Within DFT (r2SCAN), La2Mo3O12 (lanthanum(III) molybdate) (space group C2/c, monoclinic) is found to have a volume per atom of 15 Å³ per atom. In the lab, it shows a volume of 15.21 Å³/atom (diffraction).
Within r²SCAN+rVV10, Cs5Se3 (space group I4/m, tetragonal) is found to have a volume per atom of 41 Å³ per atom.
Within r²SCAN+U+rVV10, K2MoBr5Cl (space group C2, monoclinic) is found to have a volume per atom of 30 Å³ per atom.
Within DFT (r2SCAN), ZrCu3Zn2 (space group P6_3/mmc, hexagonal) is found to have a volume per atom of 14 Å³ per atom.
Cs2MnSnCl6 (space group Fm-3m, cubic) was studied in r²SCAN+U+rVV10, where its volume per atom equals 30 Å³ per atom.
Sr2ZnGa3 (space group Cm, monoclinic) was studied in DFT (r2SCAN), where its volume per atom equals 23 Å³ per atom.
Within DFT (r2SCAN), Mg6ZnGa (space group I4/mmm, tetragonal) is found to have a volume per atom of 20 Å³ per atom.
LaPdSnGe (space group Cmcm, orthorhombic) was studied in DFT (r2SCAN), where its volume per atom equals 23 Å³ per atom.
Within r²SCAN+rVV10, C16H12CdN6S4 (space group P21/c) is found to have a volume per atom of 12 Å³ per atom.
Within r²SCAN+rVV10, KAcSe4 (space group P4/nbm, tetragonal) is found to have a volume per atom of 30 Å³ per atom.
Within DFT (r2SCAN), Mo3Ir5 (space group Amm2, orthorhombic) is found to have a volume per atom of 15 Å³ per atom.
Within DFT (r2SCAN), Y4ZnIn3 (space group P4/mmm, tetragonal) is found to have a volume per atom of 25 Å³ per atom.
Y3Pd4In7 (space group C2/m, monoclinic) was studied in DFT (r2SCAN), where its volume per atom equals 22 Å³ per atom.
Tl3ScCr2Se6 (space group C2/m, monoclinic) was studied in DFT (r2SCAN), where its volume per atom equals 24 Å³ per atom.
Within r²SCAN+rVV10, ordered La3AsTe1.5S0.5 (space group C2/m, monoclinic) is found to have a volume per atom of 31 Å³ per atom.
Within r²SCAN+rVV10, CsCd2Cl5 (space group Cmcm, orthorhombic) is found to have a volume per atom of 28 Å³ per atom.
Within DFT (r2SCAN), ZnTiSb2O6 (space group P1, triclinic) is found to have a volume per atom of 14 Å³ per atom.
YCo3Si2 (space group P6/mmm, hexagonal) was studied in DFT (r2SCAN), where its volume per atom equals 13 Å³ per atom.
Within r²SCAN+rVV10, Y4GeSiTe2 (space group P2/m) is found to have a volume per atom of 27 Å³ per atom.
Ca4Ni3(CN)2C (space group C2/m, monoclinic) was studied in DFT (r2SCAN), where its volume per atom equals 15 Å³ per atom.
Within DFT (r2SCAN), AgCuCdSiS4 (space group I-4, tetragonal) is found to have a volume per atom of 21 Å³ per atom.
Within r²SCAN+rVV10, CsTl2PbBr5 (space group Immm, orthorhombic) is found to have a volume per atom of 40 Å³ per atom.
Ni2RhGe (space group P2_1, monoclinic) was studied in DFT (r2SCAN), where its volume per atom equals 12 Å³ per atom.
C9H11BrN2O4 (space group P21) was studied in r²SCAN+rVV10, where its volume per atom equals 10 Å³ per atom.